SrCo₂As₂ (I4/mmm, No. 139) by GGA-PBEsol → average DOS within approximately ±0.2 eV of the Fermi level 0.715 states/eV per atom, spin polarisation near the Fermi level 28.90 %, largest single-site spin moment (m_max) 0.432 μ_B
CdIn₂GeO₆ (P-6m2, No. 187), at p = 16 GPa by GGA-PBE → lattice parameter a 3.458 Å, lattice constant c 11.83 Å, theoretical density 6.923 g cm⁻³, average nearest-neighbor distance 1.968 Å, shortest Cd–X distance (X in the first shell) 1.996 Å, largest Cd–ligand distance in the first coordination shell 1.996 Å
CrW₃C₂N₂ (Fmm2, No. 42), under biaxial strain of +1.2% in the (001) plane by SevenNet-0 (machine-learned potential) → energy relative to the unstrained structure 4.859 meV atom⁻¹, mean in-plane normal stress in the tension-positive convention 6.349 GPa
MgCd₂S₃ (P6₃mc, No. 186), under biaxial strain of -1% in the (10-10) plane by LDA → electron effective mass m* 0.15 m0
SnPtTe₄ (C2/m, No. 12) by PBE+D3(BJ) → min. optical phonon freq. at Γ (imag. as negative) 52.75 cm-1
h-BN, -0.8% [11-20] uniaxial strain by GFN1-xTB (tight binding) → calculated smallest direct gap 3.372 eV [measured: BN (hexagonal (layered), P63/mmc): smallest direct gap = 6.42 eV (film, 300 K, photocurrent excitation spectroscopy)]
GeTa₂C₂Sn (P3m1, No. 156) by MACE-MPA-0 (machine-learned potential) → cell volume per atom 16.8 A^3/atom
BaGeSi (R3m, No. 160) by TPSS → calculated band gap Eg 0.00 eV
In₄Sb₃P (P-43m, No. 215) by r²SCAN (remark: doubtful: it includes the strain energy of another functional's geometry) → ΔEf -0.24 eV per atom
WMoS₂Se₂ (P-3m1, No. 164), +0.5% [1-100] uniaxial strain by r2SCAN+D3(BJ) (remark: doubtful) → electron effective mass m* 0.70 m0
CoCu₂Al (Immm, No. 71), +1.5% equibiaxial strain in (001), other strain components zero by EAM (force field) → energy relative to the unstrained structure 4.475 meV atom⁻¹, mean in-plane normal stress in the tension-positive convention 3.641 GPa
ZrTe₂, two-dimensional (2D) nanosheet by PET-OMAD-S (machine-learned potential) (remark: without LO-TO splitting) → maximum zone-center phonon frequency (no LO-TO splitting) 224 cm-1
AlB₅N₆ (P-62m, No. 189) by PBE+D3(BJ) → lattice parameter a 4.528 Å, lattice constant c 6.364 Å, theoretical density 2.425 g cm⁻³, average nearest-neighbor distance 1.486 Å, shortest B–X distance (X in the first shell) 1.411 Å, largest B–ligand distance in the first coordination shell 1.519 Å
SnGeSi2O8 (Cmm2), -3% biaxial strain in the (001) plane, other dimensions held by r²SCAN → calculated smallest direct gap 3.999 eV
cubic SrHfO₃ by GW (G0W0@PBE) → calculated smallest direct gap 5.939 eV [measured: SrHfO3 (Pnma): band gap = 6.1 eV (film, spectroscopic ellipsometry)]
clinopyroxene NaTiSi₂O₆, +1.5% [100] uniaxial strain by SCAN → largest single-site spin moment (m_max) 0.857 μ_B